Simulation summary

crystal & space group & system & theory & computed Eg [eV] & observed \\
\hline
In4GaAsSb4 & R3m & (11-20)-oriented surface, 9.0 Å thin film & r2SCAN meta-GGA & 0.99 & - \\
Sr3As2 & Immm & (010)-oriented surface, 11.9 Å thin film & sX-LDA & 0.48 & - \\
CaNi2In2 & C2/m & (010)-oriented surface, 11.9 Å thin film & HSE06 hybrid DFT & 0.00 & - \\
Cs2CeI3Br3 & P1 & - & SOGGA & 0.90 & - \\
Hf4O2N3 & Cm & - & r2SCAN meta-GGA & 0.00 & - \\
BaGeAs & P-6m2 & (11-20)-oriented surface, 13.7 Å thin film & HSE06 hybrid DFT & 0.00 & - \\
Ti3Rh & Cmcm & (001) surface, 13.1 Å film & r2SCAN+SOC & 0.00 & - \\
Y3ScAl4 & P4/mmm & (110) surface, 9.9 Å film & DFT (PBEsol) & 0.00 & - \\
In2Al3N5 & C2 & (100)-oriented surface, 14.6 Å thin film & HISS & 2.04 & - \\
HgSbAs & R3m & - & HSE06 hybrid DFT & 0.00 & - \\
Ta & Fd-3m & - & OFR2 & 0.00 & Ta (Im-3m): band gap = 0 eV (a metal, no gap) \\
Cu10Zn8InSn & I4/mmm & - & TM & 0.00 & - \\
TaSn2S4Se2 & C2/m & 2D sheet, thickness 1 layer & HSE06+D3(BJ) & 0.00 & - \\
Cs3NaTe4 & Immm & (010)-oriented surface, 9.7 Å thin film & HSE06 hybrid DFT & 0.00 & - \\
CsRhS2 & C2/m & - & HSE06 hybrid DFT & 2.13 & - \\
CaGeO3 & R-3 & (11-20)-oriented surface, 7.7 Å thin film & DFT (PBEsol) & 2.77 & - \\
KGdPdO3 & C2/m & (100)-oriented surface, 12.5 Å thin film & HSEsol & 2.46 & - \\
NiBi & Cmcm & (100)-oriented surface, 9.2 Å thin film & HSE06 hybrid DFT & 0.00 & bulk NiBi (B8_1, P63/mmc): band gap = 0 eV (a metal, no gap) \\
BaCaZn & P4/nmm & (110)-oriented surface, 5.4 Å thin film & HSE06 hybrid DFT & 0.00 & - \\
Ti4IrRh & P4/mmm & (110) surface, 8.6 Å film & HSE06 hybrid DFT & 0.00 & - \\
Y6Zn5Al & Cmmm & (010)-oriented surface, 15.0 Å thin film & HSE06 hybrid DFT & 0.00 & - \\
Zr2TiNb2N5 & I4mm & (110)-oriented surface, 4.4 Å thin film & HSE12s & 0.00 & - \\
NbRh & P4/mmm & (101)-oriented surface, 6.8 Å thin film & PBEsol+DMFT & 0.00 & bulk NbRh (L1_0, P4/mmm): band gap = 0 eV (a metal, no gap) \\
CoNi2Al2 & R-3m & (10-11)-oriented surface, 9.1 Å thin film & HSE12s & 0.00 & - \\